{"compound": "Rb2Mg2AsSb", "space_group": "P4mm", "method": "r²SCAN", "formation energy [eV/atom]": -0.8}
{"compound": "ZrTiMo2Si4", "space_group": "Pm", "method": "r²SCAN+rVV10", "remark": "doubtful: it includes the strain energy of another functional's geometry", "formation energy [eV/atom]": -0.5}
{"compound": "mercury sulfide (HgS)", "space_group": "Pmmn", "system": "using the HgSe cell parameters", "method": "r²SCAN0", "calculated band gap [eV]": 1.5, "lab value": "unstrained HgS (hexagonal, P3121): band gap 2.0 eV (300 K)"}
{"compound": "zinc molybdate (ZnMoO4)", "space_group": "P21/c", "method": "GGA-PBEsol", "volume [Å³/atom]": 26, "lab value": "ZnMoO4 (P-1): volume 14.27 Å³/atom (diffraction)"}
{"compound": "BeCd3Se2Te2", "space_group": "Pmm2", "method": "r²SCAN", "density [g/cm³]": 5.508, "mean distance to the nearest neighbour [Å]": 2.605, "lattice constant a [Å]": 4.262, "lattice constant b [Å]": 4.303, "lattice constant c [Å]": 12.49, "mean distance from the Cd site to its 4 nearest neighbours [Å]": 2.726}
{"compound": "Ag2SbAlS4", "space_group": "I-4", "method": "HSE", "remark": "without LO-TO splitting", "highest zone-center phonon frequency [cm-1]": 402}
{"compound": "TiAg2", "space_group": "Cmmm", "method": "rVV10", "net magnetic moment [μB/atom]": 0.5}
{"compound": "tin (Sn)", "space_group": "P-62m", "method": "r²SCAN", "calculated band gap [eV]": 0.0, "lab value": "Sn (α, Fd-3m): band gap 0.0 eV (0 K)"}
{"compound": "Mg2Pd", "space_group": "I4/mmm", "system": "on the lattice of Ti2Pd", "method": "HSE", "density of states within about 0.2 eV of the Fermi level [states/eV per atom]": 0.265, "mean Fermi velocity [10⁵ m/s]": 9.840}
{"compound": "In2TaAlB8", "space_group": "P6/mmm", "method": "MS0", "formation energy [eV/atom]": 0.0}
{"compound": "Cd4Hg2Se4TeS", "space_group": "Cm", "method": "HSE", "calculated smallest direct gap [eV]": 0.683}
{"compound": "Nb2CuGe", "space_group": "P4/mmm", "method": "r²SCAN", "calculated band gap [eV]": 0.0}
{"compound": "Ir6Cu3Mg2Zn", "space_group": "Cmm2", "method": "HSE", "calculated band gap [eV]": 0.0}
{"compound": "Sr2LaSbO6", "space_group": "C2/m", "method": "MACE-MPA-0 (machine-learned potential)", "lowest optical phonon at the zone centre (negative if imaginary) [cm⁻¹]": 63.24}
{"compound": "Ba2LiO2Br", "space_group": "R-3m", "method": "SevenNet-0 (machine-learned potential)", "volume [Å³/atom]": 27}
{"compound": "Pb6SiO8", "space_group": "F-43m", "method": "LAK", "median energy of the optical transitions [eV]": 5.812}